Calculated properties

zincblende GaP, (110)-oriented surface, thickness t = 7.8 Å / PBEsol / ionization potential (IP) 5.41 eV [experiment: ionisation energy 6.01 eV ((110) face)]
InAlN2 [P3m1], (11-20) surface, 6.6 Å film / LDA / ionization potential (IP) 5.69 eV
trigonal SnSSe [P3m1], two-dimensional (2D) nanosheet, N = 3 layers / PBE+D3(BJ) (remark: doubtful) / ionization potential (IP) 5.90 eV
Si3H, neutral vacancy on the H sublattice (VH) in a sheet, 32-atom host supercell / HSE06@PBE / ionization potential (IP) 4.98 eV
rhombohedral B2NP [R3m], (11-20)-oriented surface, thickness t = 7.2 Å / optB88-vdW / ionization potential (IP) 5.26 eV
GaIn2S3, two-dimensional (2D) nanosheet / PBE0@PBE (remark: doubtful) / ionization potential (IP) 7.09 eV
orthorhombic InS [Pnnm], (001) surface, 3.9 Å film / HSE06@PBE / ionization potential (IP) 5.93 eV
Al4Te2SeS, two-dimensional (2D) nanosheet / HSE06@PBE (remark: doubtful) / ionization potential (IP) 5.54 eV
Sn2GeSeTe2 [P3m1], (11-20) surface, 4.3 Å film / PBEsol / ionization potential (IP) 4.64 eV
GeSiO4 [P-421m], (001) surface, 16.7 Å film / HSE06@PBE / ionization potential (IP) 7.74 eV
Sn3GeS4Se4, two-dimensional (2D) nanosheet / LDA (remark: doubtful) / ionization potential (IP) 6.37 eV
Mg2CdZnO4 [P4mm], (110) surface, 11.0 Å film / PBE0@PBE / ionization potential (IP) 6.20 eV
monoclinic MoWTe4 [C2/m], two-dimensional (2D) nanosheet, N = 2 layers / SCAN / ionization potential (IP) 4.82 eV
CdO, slab cut parallel to the (110) plane, ~14 Å thick, outermost Cd replaced by Mg / HSE06@PBE / ionization potential (IP) 6.23 eV
AsI3, two-dimensional (2D) nanosheet / LDA / ionization potential (IP) 6.33 eV
triclinic AuH4CoO4 [P-1], two-dimensional (2D) nanosheet, N = 2 layers / r²SCAN+rVV10 / ionization potential (IP) 3.33 eV